When the (11-20) surface plane of AgCo (space group P-6m2, no. 187) (t_film = 4.1 Å) is calculated with CHGNet 0.3.0 (machine-learned potential), the surface energy γ is 0.91 J m⁻².
We ran r2SCAN on the (10-10) surface plane of hcp hafnium (space group P6₃/mmc, no. 194) (t_film = 11.0 Å) and found that its DOS near EF (about ±0.2 eV) is 1.241 states/eV per atom.
When Sb substituting for Si in Mg2SiO4 (space group Fd-3m) (1 in 4) is calculated with mBJ (remark: doubtful), the net μ_spin per cell is 1 Bohr magnetons.
When a two-dimensional (2D) nanosheet of SeTeZr (space group P3m1, no. 156) (5-layer-thick film) is calculated with LDA (VWN), the calculated electronic band gap is 0.00 eV.
We ran PBEsol on the V_W× defect in Al₅W (space group P6₃22, no. 182) (simulation box of 36 atoms) and found that its DOS near EF (about ±0.4 eV) is 0.269 states/eV per atom.
We ran MACE-MPA-0 (machine-learned potential) on NbSi3C4 (space group P3m1) and found that its heat of formation is -0.11 eV per atom.
When a sheet of epsilon-InSe (space group P-6m2) (2 layers) is calculated with r2SCAN, the calculated minimum vertical band gap is 1.474 eV. Experimentally, InSe (P-6m2) has an optical gap of 1.9 eV (film, 2 layers, 300 K, photoluminescence).
When CdMgOS₂Zn (space group Cmc2₁, no. 36) is calculated with PBE+D3(BJ), the heat of formation is -1.25 eV per atom.
We ran WC on the (001) surface plane of AgAl (space group I4₁/amd, no. 141) (t_film = 10.5 Å) (remark: doubtful) and found that its DOS near EF (about ±0.2 eV) is 0.400 states/eV per atom.
When the Y_Sr defect in SrTiO₃ (strontium titanate) (space group P4/mmm, no. 123) (biaxial ε∥ = +1% on (001), doping level 1/6) is calculated with RPBE (remark: doubtful: it includes the strain energy of another functional's geometry), the ΔE_sub is -0.26 eV.
When the V_Cu× defect (next to 8 Al) in Al₆Cu₅Ir (space group Pmmm, no. 47) (24-site supercell, all Δμ = 0 relative to the elemental phases) is calculated with PBEsol, the ΔEf is 0.15 eV.
We ran PBEsol on the (010) surface plane of pyrite-type palladium diselenide (t_film = 12.5 Å) and found that its work function φ is 5.06 eV. Measurements on PdSe2 (puckered pentagonal layered, Pbca) find a work function of 4.88 eV (film, 20 layers, Kelvin probe force microscopy).
When the (11-20) surface plane of 15R-zinc sulfide (t_film = 5.7 Å) is calculated with PBEsol, the surface energy γ is 0.55 J m⁻².
We ran PBEsol on N₂ScY (space group P4/mmm, no. 123) and found that its bulk elastic modulus is 186 GPa.
We ran PBEsol on Cd6SSe3Te2 (space group P3m1) and found that its bulk elastic modulus is 49 GPa.
We ran PBE on the (010) surface of Ga2GeSiO7 (space group Cm) (12.2 Å film) and found that its EA is 5.28 eV.
When ordered Si₂.₅Ge₀.₅C₂ (space group Cm, no. 8) is calculated with PBE, the volume is 12.8 Å3/atom.
When the Te_As defect in AsBaFZn (space group P4/nmm, no. 129) (25% Te doping) is calculated with r2SCAN, the a is 4.422 Å, the c-axis lattice parameter is 9.135 Å, the mean dopant–neighbour distance over the 4 closest atoms is 2.817 Å and the relative change in volume per atom is 4.189 %.
When a (101)-cut slab of CuNi (t_film ≈ 8 Å, surface ∥ parent {111}_cubic, outermost Cu → Al) is calculated with PBE, the DOS near EF (about ±0.2 eV) is 0.652 states/eV per atom.
When the (001) surface plane of alpha-strontium (t_film = 9.0 Å) is calculated with PBE (remark: doubtful: the k-mesh, or the interpolation on it, may be too coarse), the work function φ is 2.48 eV. As measured, Sr (fcc, Fm-3m) has a work function of 2.59 eV.
We ran PBEsol on the (001) surface plane of NaCl-type lanthanum monotelluride (t_film = 6.4 Å) and found that its work function φ is 3.22 eV.
When ordered Sn₀.₅Ge₀.₅O₂ (space group P2₁/m, no. 11) is calculated with LDA, the volume is 11.7 Å3/atom.
We ran r2SCAN on the (0001) surface plane of hexagonal-diamond germanium (9.9 Å thick hydrogen-passivated film) and found that its EA is 3.89 eV.
When the (110) surface plane of AlCoNiTi (space group P4mm, no. 99) (t_film = 8.4 Å) is calculated with PBE, the DOS near EF (about ±0.2 eV) is 0.773 states/eV per atom.
We ran LDA+SOC on a two-dimensional (2D) nanosheet of PtSSe and found that its DOS near EF (about ±0.4 eV) is 0.012 states/eV per atom.
When NbSi₂Zr (space group R-3m, no. 166) is calculated with PBE, the volume is 18.2 Å3/atom.
We ran PBE on a two-dimensional (2D) nanosheet of AlGaSeTe (remark: doubtful) and found that its EA is 3.66 eV.
When the (11-20) surface plane of LiBiO₃ (lithium bismuthate) (space group R-3c, no. 167) (t_film = 10.8 Å) is calculated with PBE+D3(BJ) (remark: doubtful: the gap is so narrow that the bands may be crossed or inverted), the calculated minimum vertical band gap is 0.103 eV. In the lab, bulk LiBiO3 (Pccn) shows an optical gap of 1.7 eV (diffuse reflectance).
We ran PBE+D3 on the Bi_Sb defect (site 4 of 6) in SSb₂Te₂ (space group P1, no. 1) (substituted fraction x = 1/12) and found that its ΔE_sub is -0.21 eV.
When the V_Ga× defect in CsGaS₂-mC16 (32-site supercell, all Δμ = 0 relative to the elemental phases) is calculated with PET-OMat-S+D3(BJ) (machine-learned potential), the ΔEf is 3.87 eV.
We ran PBE on CdHg₄Te₆Zn (space group C2, no. 5) and found that its heat of formation is -0.20 eV per atom.
We ran PBE+D3(BJ) on CdPbTe₂ (space group R3m, no. 160) (remark: without LO-TO splitting) and found that its ω_max(Γ) is 170 cm-1.